Computed values

Within HSE06 hybrid DFT, Cu2CdSiSeTe3 [No. 8] (-1% uniaxial deformation along [100]) is found to have a mean atomic volume of 26.7 Å3/atom.
Sr2TiAlO6 [No. 225] was studied in PET-OMAD-S (machine-learned potential), where its mean atomic volume equals 11.3 Å3/atom.
Mg5ZnO6 [P-3m1] (+1.5% biaxial strain in the (0001) plane) was studied in r2SCAN meta-GGA, where its mean atomic volume equals 9.5 Å3/atom.
CuAl2-type Ta2Ni [No. 140] ((100) biaxial strain, ε = -2%) was studied in EAM (force field), where its mean atomic volume equals 15.2 Å3/atom. In the lab, unstrained Ta2Ni (I4/mcm) shows a volume of 15.55 Å³/atom (diffraction).